Cu11La3 (space group Immm) by r2SCAN+rVV10 → bulk modulus B0 94 GPa
Al7Gd8O24Sb (space group P-1) by r2SCAN → bulk modulus B0 192 GPa
Ni2Rh13 (space group P-1) by r2SCAN → bulk modulus B0 194 GPa
Nb3SeS3 (space group P21/m) by r2SCAN+rVV10 → bulk modulus B0 94 GPa
LaN3V (space group P1) by r2SCAN → bulk modulus B0 130 GPa
ε-Cu3Sn (space group Pmmn) by r2SCAN → bulk modulus B0 125 GPa; vs lab value: bulk modulus = 113.8 GPa (ultrasonic pulse-echo)
Na2BrCl (space group R-3m) by r2SCAN → bulk modulus B0 25 GPa
calcite-type vanadium borate by r2SCAN+U → bulk modulus B0 204 GPa
Ba6Ga7O16 (space group I-43d) by r2SCAN → bulk modulus B0 83 GPa
MgZr3Co8 (space group R3m) by r2SCAN → bulk modulus B0 151 GPa
Mn5Si3-type pentatitanium trisilicide by PBEsol → bulk modulus B0 150 GPa; vs lab value: bulk modulus = 140 GPa (single crystal, Hill average of elastic constants measured by resonance)
Sr7Cu8MgO16 (space group C2/m) by r2SCAN+U → bulk modulus B0 122 GPa
AuCaLaSi3 (space group P6/mmm) by r2SCAN → bulk modulus B0 83 GPa
MoTi3V (space group C2/m) by r2SCAN → bulk modulus B0 133 GPa
InPd2Sr (space group P63/mmc) by r2SCAN+rVV10 → bulk modulus B0 51 GPa
Ni3Si (trinickel silicide) (space group I4/mmm) by r2SCAN → bulk modulus B0 239 GPa